{"compound": "SbB₃N₄", "space_group": "P-43m, No. 215", "method": "HSE06 hybrid DFT", "calculated VBM–CBM gap [eV]": 0.00}
{"compound": "NaCl-type LiI", "system": "P = 2 GPa", "experiment": "LiI (Fm-3m) at ambient pressure: band gap 6.0 eV", "method": "PBE0@PBE", "calculated minimum direct energy gap [eV]": 6.325}
{"compound": "CaNi₂P₂ (calcium nickel phosphide)", "space_group": "I4/mmm, No. 139", "method": "PW91", "density of states within about 0.2 eV of the Fermi energy [states/eV per atom]": 0.429}
{"compound": "IrRh intermetallic", "space_group": "P4/mmm, No. 123", "method": "DFT (PBEsol)", "bulk modulus K [GPa]": 346}
{"compound": "wurtzite AlN", "space_group": "P63mc", "system": "-0.75% biaxial strain in the (0001) plane", "experiment": "unstrained AlN (wurtzite, P63mc): band gap 6.2 eV (300 K, direct)", "method": "PW91", "calculated minimum direct energy gap [eV]": 4.364}
{"compound": "TiAg intermetallic", "space_group": "P-3m1, No. 164", "method": "DFT (PBEsol)", "density of states within about 0.2 eV of the Fermi energy [states/eV per atom]": 0.865, "Fermi-surface average of v_F [10⁵ m/s]": 2.425, "directionally averaged bare plasma frequency [eV]": 2.966, "unscreened plasma energy in the basal plane [eV]": 2.961, "ω_p ∥ c [eV]": 2.977, "direction-averaged resistivity scaling figure of merit (ρ_0λ) [10⁻¹⁶ Ω m²]": 15.59}
{"compound": "ZnO", "space_group": "F-43m", "system": "+2.25% biaxial strain in the (001) plane", "experiment": "unstrained ZnO (zinc blende, F-43m): band gap 3.27 eV", "method": "GW (G₀W₀@PBE)", "calculated minimum direct energy gap [eV]": 1.685}
{"compound": "NaInO2", "space_group": "R-3m", "system": "-2.25% uniaxial strain along [0001]", "method": "PBE+D4", "remark": "doubtful", "harmonic mean of the directional hole effective masses [m0]": 1.573}
{"compound": "zinc-blende GaP", "space_group": "F-43m", "experiment": "thermal conductivity 110 W/(m K) (300 K)", "method": "DFT (PBEsol)", "κ_l,avg (300 K) [W/(m K)]": 105.3, "orientation-averaged phonon thermal conductivity at 300 K for isotopically pure material [W/(m K)]": 117.5}
{"compound": "SrZn₂Sb₂ (strontium zinc antimonide)", "space_group": "P-3m1, No. 164", "system": "+1.5% (0001) biaxial strain", "experiment": "unstrained SrZn2Sb2 (P-3m1): volume 27.06 Å³/atom (diffraction)", "method": "PET-OMAD-S (machine-learned potential)", "volume per atom [A^3/atom]": 26.8}
{"compound": "AgCu₂Sb (silver copper antimonide)", "space_group": "P-6m2, No. 187", "system": "cell parameters taken from InCu₂Sb", "method": "r2SCAN meta-GGA", "resistivity–mean free path product in the basal plane [10⁻¹⁶ Ω m²]": 9.152, "bulk resistivity × MFP, c direction [10⁻¹⁶ Ω m²]": 8.286}
{"compound": "α′-Ag₃In", "space_group": "Pm-3m, No. 221", "system": "P = 2.5 GPa", "method": "DFT (PBEsol)", "bulk modulus K [GPa]": 118}